- Li3GdI6 (C2/m): an estimate of Ce³⁺'s light (r2SCAN+U ΔSCF and a learned potential's force constants, scaled to measurement) estimated Ce³⁺ 5d→4f emission energy 3.12 eV
- Ba2LuHfHO5 (Pma2): an estimate of Ce³⁺'s light (r2SCAN+U ΔSCF and a learned potential's force constants, scaled to measurement) (remark: in a strongly distorted host) estimated Ce³⁺ 5d→4f emission energy 1.57 eV
- Lu3YO6 (R-3): an estimate of Ce³⁺'s light (r2SCAN+U ΔSCF and a learned potential's force constants, scaled to measurement) estimated Ce³⁺ 5d→4f emission energy 2.21 eV
- Li2SrSiO4 (P3121): an estimate of Ce³⁺'s light (r2SCAN+U ΔSCF and a learned potential's force constants, scaled to measurement) estimated Ce³⁺ 5d→4f emission energy 3.05 eV
- LiBaAl3N4 (I4/m): an estimate of Ce³⁺'s light (r2SCAN+U ΔSCF and a learned potential's force constants, scaled to measurement) estimated Ce³⁺ 5d→4f emission energy 1.86 eV
- SrCaBe4Al4N8 (P4/m): an estimate of Ce³⁺'s light (PBEsol ΔSCF and a learned potential's force constants, scaled to measurement) estimated Ce³⁺ 5d→4f emission energy 1.96 eV
- Cs2RbLuH6 (I4/m): an estimate of Ce³⁺'s light (PBEsol ΔSCF and a learned potential's force constants, scaled to measurement) estimated Ce³⁺ 5d→4f emission energy 1.61 eV
- LaMg2TaN4 (I-42m): an estimate of Ce³⁺'s light (PBEsol ΔSCF and a learned potential's force constants, scaled to measurement) estimated Ce³⁺ 5d→4f emission energy 2.62 eV
- LaGdO3 (P3m1): an estimate of Ce³⁺'s light (PBEsol ΔSCF and a learned potential's force constants, scaled to measurement) estimated Ce³⁺ 5d→4f emission energy 2.81 eV
- Li3SrSiO3N (P-1): an estimate of Ce³⁺'s light (r2SCAN+U ΔSCF and a learned potential's force constants, scaled to measurement) estimated Ce³⁺ 5d→4f emission energy 2.23 eV
- β-Ca2SiO4 (P21/c), site: Ca1: an estimate of Ce³⁺'s light (r2SCAN+U ΔSCF and a learned potential's force constants, scaled to measurement) estimated Ce³⁺ 5d→4f emission energy 3.17 eV
- KLiBaCaH6 (F-43m): an estimate of Ce³⁺'s light (r2SCAN+U ΔSCF and a learned potential's force constants, scaled to measurement) (remark: in a strongly distorted host) estimated Ce³⁺ 5d→4f emission energy 1.33 eV